When unstrained NaI (Fm-3m) is measured, the volume is 33.90 Å³/atom (diffraction). According to TPSS, B1 sodium iodide (-0.5% (111) biaxial strain) has a volume of 34.2 Å3/atom. As measured, Cs2O (R-3m) has a band gap of 2.0 eV. At the PBE0@PBE level, rhombohedral caesium oxide [#166] shows a theoretical bandgap of 2.50 eV. At the PET-MAD-S 1.6 (machine-learned potential) level, hexagonal CaBaH₄ [#187] shows an E_form of -0.51 eV per atom. In the lab, LiTaO3 (R3c) shows a bulk modulus of 126.36 GPa (trigonal, 298 K, Hill average of measured adiabatic single-crystal elastic constants). At the DFT (PBEsol) level, ferroelectric lithium tantalate [#161] shows a bulk elastic modulus of 132 GPa. Experiment gives SnS2 (P-3m1) a band gap of 2.22 eV (CdI2 type, single crystal, 300 K, indirect, allowed transitions, optical absorption). At the GW (G₀W₀@PBE) level, 2H-SnS2 [P-3m1] shows a theoretical bandgap of 2.14 eV. In experiments on LaFeO3 (Pnma) at ambient pressure, the volume is 12.14 Å³/atom (275 K, diffraction). At the SevenNet-l3i5 (machine-learned potential) level, rhombohedral lanthanum orthoferrite [#167] (under 8 GPa pressure) shows a volume of 11.8 Å3/atom. In experiments on MnCO3 (R-3c), the ordered moment is 5 μB (calcite, for Mn). According to DFT (r2SCAN), rhodochrosite (manganese(II) carbonate) has a maximum spin magnetic moment on a single atom of 4.563 Bohr magnetons. Measurements on unstrained CoFe (Pm-3m) find a volume of 11.66 Å³/atom (diffraction). According to DFT (PBE), CoFe [P-6m2] (-1% uniaxial strain along [0001]) (remark: doubtful) has a volume of 10.3 Å3/atom. At the r²SCAN+D3(BJ) level, tetragonal strontium magnesium molybdate (+1.2% strain applied along the [100] axis) shows a strain energy per atom of 1.180 meV atom⁻¹ and a uniaxial tensile stress (negative in compression) of 2.574 GPa. At the DFT (PBEsol) level, monoclinic Pt₂PdNiSi₄ [#6] shows a volume of 14.1 Å3/atom. According to DFT (PBE), Fe3AlB [Pm-3m] has a net magnetization of 0.84 μB/atom. At the PET-OMat-S (machine-learned potential) level, trigonal Ba₂ZrTiS₆ [#164] (remark: without LO-TO splitting) shows an ω_max(Γ) of 378 cm⁻¹. At the DFT (PBE) level, tetragonal Ba₂TiTaO₆ [#123] (-1% (110) biaxial strain) shows a volume of 13.5 Å3/atom. According to PET-OMat-S (machine-learned potential), monoclinic W₄GeSi₇ [#6] (strained +3.6% in shear between [100] and [010]) has a strain energy per atom of 8.257 meV atom⁻¹ and a shear stress σs of 5.309 GPa. At the DFT (PBEsol) level, tetragonal Sr₃Ti₂SnO₉ [#123] (-2.4% strain applied along the [001] axis) shows an effective mass of electrons of 0.61 m_0. At the DFT (PBEsol) level, tetragonal BaPbSn₂O₆ [#123] shows an E_form of -1.88 eV per atom. According to DFT (PBE), monoclinic Au₂AsPO₈ [#5] (+1.5% biaxial strain parallel to (001), zero out-of-plane strain) has a strain energy per atom of 0.977 meV atom⁻¹ and an average in-plane stress (tensile positive) of 1.033 GPa. At the DFT (PBEsol) level, orthorhombic perovskite sodium antimonate shows a static k value of 13.3. At the DFT (PBEsol) level, a free-standing 2D crystal of InGaS₂ shows an effective mass of electrons of 0.26 m_0. At the EAM (force field) level, W2Al [P42/mnm] (+1% biaxial strain in the (110) plane, other dimensions held) shows a strain energy per atom of 6.004 meV atom⁻¹ and an average in-plane stress (tensile positive) of 5.779 GPa. At the CHGNet 0.3.0 (machine-learned potential) level, cubic mercury chromium sulfide [#227] (+1% strain applied along the [001] axis) shows a strain energy per atom of 0.295 meV atom⁻¹ and a uniaxial tensile stress (negative in compression) of 0.564 GPa. According to HSE06@PBE, monoclinic Au₂PbS₃ [#9] has a theoretical min. direct gap of 0.849 eV. According to revPBE, hexagonal HfCo₃C₂ [#191] has an E_form of -0.07 eV per atom. Measurements on Bi2O3 (P-421c) find a band gap of 2.58 eV (β, tetragonal). According to hybrid DFT (HSE06), β-bismuth(III) oxide has a theoretical min. direct gap of 2.611 eV. At the MACE-MPA-0 (machine-learned potential) level, MnFePtNi [Pmmm] (+2% biaxial strain in the (100) plane) (remark: not the ground state) shows a volume of 13.4 Å3/atom. At the LDA (VWN) level, trigonal Sc₂Ge₂Te₅ [#164] (+2% strain applied along the [1-100] axis) shows a theoretical min. direct gap of 0.689 eV. According to DFT (PBE), tetragonal Tb₂Cr₆AsP₄ [#139] has a unit-cell edge length a of 3.887 Å and a unit-cell edge length c of 26.70 Å. According to SCAN, monoclinic In₂GeSiO₇ [#8] (remark: doubtful: it includes the strain energy of another functional's geometry) has an E_form of -2.19 eV per atom. Experimentally, unstrained MgSiO3 (enstatite, Pbca) has a band gap of 8.8 eV (300 K, normal-incidence specular reflectance). At the GW (G₀W₀@PBEsol) level, ilmenite-type magnesium metasilicate (-1% (0001) biaxial strain) shows a theoretical min. direct gap of 8.711 eV. At the DFT (PBE) level, B2 CoAl [Pm-3m] shows a near-Fermi-level density of states (DOS, window half-width ≈ 0.2 eV) of 0.430 states/eV per atom. At the DFT (PBEsol) level, rhombohedral H₂ZrWO₆ [#148] shows a calculated density of 6.807 g cm⁻³, a mean NN distance of 1.560 Å, a unit-cell edge length a of 4.668 Å, a unit-cell edge length c of 14.47 Å and a mean bond length between the Zr site and its 6 nearest neighbours of 2.106 Å. In experiments on Ni2MnSn (Fm-3m), the saturation moment per atom is 1.05 μB (L2_1 Heusler). At the DFT (PBEsol) level, Heusler Ni2MnSn [Fm-3m] shows a net magnetization of 0.98 μB/atom.